First-principles data

Calculations on Hf₈C₃N₃ (C2/m) with PET-OMAD-S (machine-learned potential) (remark: without LO-TO splitting) yield a top zone-centre optical mode of 665 1/cm.
Calculations on Al₃InN₄ (P3m1) with DFT (PBEsol) (remark: without LO-TO splitting) yield a top zone-centre optical mode of 806 1/cm.
With rSCAN, we obtain for Hf₂SrBaO₆ (P4/mmm) (on the lattice of BaSrTi2O6) (remark: doubtful) a hole conductivity effective mass (directional harmonic mean) of 1.141 m₀.
Calculations on SnSi (P2₁) with DFT-LDA yield an average volume per atom of 23 Å³ per atom.
Calculations on Ti₂W₂SeSTe₆ (Pm) with rev-vdW-DF2 yield an E_f of -0.5 eV per atom.
With DFT-LDA, we obtain for Fe₂LiNaF₆ (Amm2) (+2% uniaxial strain along [001], other dimensions held) a net magnetic moment μ of 0.8 μB per atom.
Calculations on SnSi₄C₅ (I-4m2) (+1.5% biaxial strain in the (001) plane) with DFT (PBE) yield an out-of-plane strain ε⊥ for the (001) orientation of -1.092 %.
Calculations on CuV2O6 (P-1) with DFT (PBEsol) yield an average volume per atom of 12 Å³ per atom.
Calculations on InSe (Pnma) with DFT-LDA yield a DOS within ~0.2 eV of EF of 0.263 states/eV per atom and an energy difference ΔE with respect to the Pnnm phase of 98.46 meV per atom.
With MACE-MPA-0 (machine-learned potential), we obtain for AgCd2CCl (P4/mmm) a B0 of 67 GPa.
With DFT (PBEsol), we obtain for corundum vanadium sesquioxide (R-3c) (at 15 GPa) an average volume per atom of 9 Å³ per atom. In the lab, V2O3 (R-3c) at ambient pressure shows a volume of 9.86 Å³/atom (diffraction).
Calculations on rock salt potassium bromide with PBE+D3(BJ) yield a conduction-band effective mass of 0.38 m₀. In experiments on KBr (Fm-3m), the electron mass is 0.7 m_e (polaron mass, cyclotron resonance).